First-principles data

Fe4GeAs3 (Pm), (101) surface / r2SCAN meta-GGA / adsorption energy of H by r2SCAN -0.262 eV
OSn₃Zr₅(10-12) slab (P6₃/mcm, no. 193) / r2SCAN meta-GGA / surface energy 1.42 J/m²
antiperovskite BrK₃O / the study of doping limits (r²SCAN+rVV10, against HSE06's band edges) / p-type doping limit above the valence-band top -0.07 eV
GdNi₇O₁₂ (Im-3, no. 204) / r2SCAN meta-GGA / volume 9.2 Å³ per atom
Ni₃PdSi₄ (P2₁/m, no. 11) / r2SCAN meta-GGA / bulk modulus 176 GPa
HoTeI (Pmmn) / r²SCAN+D4 / bulk modulus 19 GPa
marcasite-type RuAs2 (Pnnm), permittivity: HSE06 / an optimally tuned hybrid (PBE-based, from HSE06's permittivity) / tuned share of exact exchange at short range 9.5 % / spread of the Wannier function that it's tuned on 5.00 Å²
F₆SnZr (R-3, no. 148) / HSE06 hybrid DFT / calculated band gap 5.62 eV
CuGdSi₂ (Cmcm, no. 63) / r2SCAN meta-GGA / energy of the cheapest swap of two unlike atoms 0.90 eV
AlB₈Rh₁₈Zn₁₀ (P4/mbm, no. 127) / r2SCAN meta-GGA / density 9.73 g/cm³ / energy above competing phases 16 meV/atom / cohesive energy 4.99 eV/atom / states at Fermi level 0.25 per eV per atom
N₃YZr₂ (I4/mmm, no. 139) / r2SCAN meta-GGA / adsorption energy of F by r2SCAN -2.558 eV
YHf2N3 (P63mc) / r2SCAN meta-GGA / density 10.85 g/cm³ / energy above competing phases 24 meV/atom / cohesive energy 7.14 eV/atom / states at Fermi level 0.13 per eV per atom
johachidolite (AlB₃CaO₇) / r²SCANh / calculated least direct gap 6.89 eV / density 3.47 g/cm³ / energy above competing phases -7 meV/atom; vs measured: density = 3.37 g/cm³ (johachidolite)
SnF₄ (stannic fluoride) (I4/mmm, no. 139) / r²SCAN+rVV10 / magnetic moment 0.00 μB per atom
Heusler GaNi₂Ti (Fm-3m, no. 225) / the RPA on formation and cohesion (on r²SCAN's orbitals) / cohesive energy by the RPA 4.50 eV per atom
Fe13O15 (P-1) / r²SCAN+U / density 5.43 g/cm³ / energy above competing phases 51 meV/atom
Al₁₉Co₆ (C2/m, no. 12) / r2SCAN meta-GGA / shear modulus 71 GPa / Young's modulus 181 GPa
Cl₄₈Cs₈K₈Pb₁₅Pd (P1, no. 1) / r²SCAN+rVV10 (remark: the magnetic order is undecided) / magnetic moment 0.03 μB per atom
hexagonal GaInO₃ / r²SCAN+rVV10 / formation energy -2.02 eV per atom
HgIn₂Se₃ (Pmma, no. 51) / r²SCAN+rVV10 / binding energy of a hydrogen-like donor 17.2 meV / orbital radius of a hydrogen-like donor 23.9 Å / static permittivity that screens a point charge 17.3
BeTa₂ (I4/mcm, no. 140) / r2SCAN meta-GGA / energy of the cheapest swap of two unlike atoms 2.74 eV
GeNiU(101) slab (Pnma, no. 62) / r2SCAN meta-GGA / adsorption energy of whole H2O in r2SCAN -0.80 eV
Ca₃Cu₁₂O₄₈Sn₁₆V (Fmm2, no. 42) / HSE06 hybrid DFT / density 6.66 g/cm³ / energy above competing phases 68 meV/atom
W9C4 (R32) / r2SCAN meta-GGA / density 17.06 g/cm³ / energy above competing phases 119 meV/atom / cohesive energy 7.85 eV/atom / states at Fermi level 0.39 per eV per atom
YBiO3 (R3c), start: r²SCAN / GW (G₀W₀@r²SCAN) / calculated band gap 4.66 eV; vs measured: YBiO3 (defective fluorite-type cubic, Fm-3m): smallest direct gap = 3.6 eV (film, spectroscopic ellipsometry and optical transmission)
CaMgP₂Pt₂(11-2) slab (P-3m1, no. 164) / r2SCAN meta-GGA / work function 3.86 eV
cubic rhenium(VI) oxide, treated as non-magnetic / r2SCAN meta-GGA / formation energy -1.76 eV per atom; vs measured: ReO3 (Pm-3m): formation enthalpy = -620 kJ/mol (298 K)
AlCo₂Fe₂ (R-3m, no. 166) / r2SCAN meta-GGA / density 7.34 g/cm³ / energy above competing phases 40 meV/atom / cohesive energy 4.76 eV/atom / states at Fermi level 0.41 per eV per atom
CsCl-type AlIr / r2SCAN meta-GGA / shear modulus 132 GPa / Young's modulus 338 GPa
Zr27PTe26 (P-6m2), (10-11) surface / r2SCAN meta-GGA / surface energy 1.07 J/m²
double perovskite Cl₆Cs₂NaTb / r²SCAN+rVV10 / bulk modulus 25 GPa
OTi₃Zn₂ (P4₁32, no. 213) / r²SCAN+rVV10 / shear modulus 104 GPa / Young's modulus 255 GPa